## B-V₂O₅
HSE06 results
computed smallest direct gap: 2.828 eV
expt.: V2O5 (Pmmn): smallest direct gap 2.3 eV (powder, diffuse reflectance)

## Mg2 O7 Sr1 Ti2 (Imm2, no. 44), under uniaxial strain of -1% in the [100] direction
rigid-ion Morse (force field) results
remark: doubtful
energy relative to the unstrained cell: 0.331 meV/atom
uniaxial stress, positive in tension: -0.974 GPa

## Cr7 Mo1 (I4/mmm, no. 139), (001) plane strained biaxially by -2%
r²SCAN results
lattice constant a: 3.987 Å
lattice constant c: 11.67 Å
density: 8.236 g/cm³
mean distance to the nearest neighbour: 2.454 Å
shortest distance from Mo to its first shell of neighbours: 2.496 Å
longest distance from Mo to its first shell of neighbours: 2.496 Å

## Al2 Ga1 In1 P4 (Cm, no. 8), under biaxial strain of -4.5% in the (001) plane, other dimensions fixed
r²SCAN results
static dielectric constant: 10.2

## C3 Si5 (R3m, no. 160), under uniaxial strain of -1% in the [0001] direction
non-SCC DFTB (tight binding) results
remark: doubtful: it relaxed to a cell whose proportions differ from the given one's by over 8%
energy relative to the unstrained cell: 1.652 meV/atom
uniaxial stress, positive in tension: -3.551 GPa

## Pd2Cl5F3 (Cm), -3.6% biaxial strain in the (001) plane
PBEsol results
lowest optical phonon at the zone centre (negative if imaginary): 32.54 cm⁻¹

## Al3 Mn1 Rh2 (P4/mmm, no. 123), under biaxial strain of +1.5% in the (001) plane, other dimensions fixed
HISS results
remark: doubtful: the cell isn't fully relaxed
density of states within about 0.2 eV of the Fermi level: 0.285 states/eV per atom
spin polarisation near the Fermi level: -44.16 %
largest spin moment on one atom: 4.087 μB
energy relative to the unstrained cell: 4.194 meV/atom
mean in-plane stress, positive in tension: 4.341 GPa

## Ag1 Be1 Cu1 Ge1 S4 (I4̄, no. 82)
HSE06 results
computed band gap: 1.71 eV

## Al1 B2 Ga2 Sb5 (R3m, no. 160)
SCAN+rVV10 results
formation energy: 0.22 eV/atom

## Na1 P1 Pd1 S4 (I4/mcm, no. 140)
MACE-MPA-0 (machine-learned potential) results
formation energy: -0.58 eV/atom

## Ga1 In1 N3 Sc1 (P3m1, no. 156), pressure: 6 GPa
r²SCAN results
volume: 10.9 Å³/atom

## Al1 B2 Ga1 P4 (Pm, no. 6)
HSE06 results
volume: 15.9 Å³/atom

## Cu1 Rh1 (Pm3̄m, no. 221)
optB88-vdW results
remark: without LO-TO splitting
highest zone-center phonon: 227 cm-1

## BeZn2STe2 (P63mc), +3% biaxial strain in the (11-20) plane
r²SCAN results
lowest optical phonon at the zone centre (negative if imaginary): 30.83 cm⁻¹

## CsNaIn2Si2 (P4mm)
r²SCAN+SOC results
density of states within about 0.2 eV of the Fermi level: 0.157 states/eV per atom

## Cd1 P3 Sb1 Si2 Zn1 (P1, no. 1), pressure: 8 GPa
PBEsol results
volume: 19.9 Å³/atom

## Ag1 Au1 Mg1 Y1 (F4̄3m, no. 216)
rSCAN results
computed band gap: 0.00 eV

## C2 Si1 Ti1 (P4̄m2, no. 115), -1.5% strain along the [110] axis, no transverse cell relaxation
PBEsol results
energy relative to the unstrained cell: 2.092 meV/atom
uniaxial stress, positive in tension: -3.532 GPa

## Nb4Ru (R-3m)
MS0 results
formation energy: -0.21 eV/atom

## Au2AgCoIn2 (P-4m2)
optB88-vdW results
remark: not the ground state; doubtful: it includes the strain energy of another functional's geometry
formation energy: 0.12 eV/atom

## BaSnS3 (C2/m)
r²SCAN results
remark: without LO-TO splitting
highest zone-center phonon: 347 cm-1

## wurtzite CdS (P6₃mc, no. 186), pressure: 6 GPa
mBEEF results
volume: 23.7 Å³/atom
expt.: CdS (P63mc) at ambient pressure: volume 25.12 Å³/atom (diffraction)

## Ac1 Bi1 Rb2 S4 (P2/m, no. 10), pressure: 4 GPa
r²SCAN results
volume: 28.5 Å³/atom

## Al2 V1 Zn1 (I4̄m2, no. 119)
PET-OMat-S (machine-learned potential) results
shear modulus (Hill average): 77.79 GPa
Young's modulus (Hill average): 189.8 GPa
elastic constant C11: 187.6 GPa
elastic constant C12: 115.7 GPa
elastic constant C13: 54.55 GPa
elastic constant C33: 198.4 GPa

## S5 Se1 Sn2 Ti1 (P3m1, no. 156)
optB88-vdW results
remark: doubtful: the gap is so narrow that the bands may be crossed or inverted
computed band gap: 0.12 eV

## Ag1 Al1 Se1 Te1 (Cc, no. 9)
rev-vdW-DF2 results
hole mass (harmonic mean over directions): 0.264 m_e

## Ni1 Pt3 Ta6 (Amm2, no. 38), (100) plane strained biaxially by -0.75%
EAM (force field) results
lowest optical phonon at the zone centre (negative if imaginary): 38.97 cm⁻¹

## Ba2 Bi1 In1 O6 (R3̄, no. 148)
r²SCAN results
electron effective mass: 0.37 m_e

## ZrFeRhGa (F-43m), at 6 GPa
HSE06 results
volume: 14.1 Å³/atom

## TiPt5 (Cmmm), on the lattice of TiRu5
MACE-MPA-0 (machine-learned potential) results
remark: without LO-TO splitting
highest zone-center phonon: 256 cm-1

## Mo1 N3 Sc1 (Ama2, no. 40)
PBEsol results
remark: without LO-TO splitting
highest zone-center phonon: 903 cm-1

## Se3 Ta2 (P2₁/m, no. 11), (100) plane strained biaxially by -1.2%
HSE12s+SOC results
computed band gap: 0.00 eV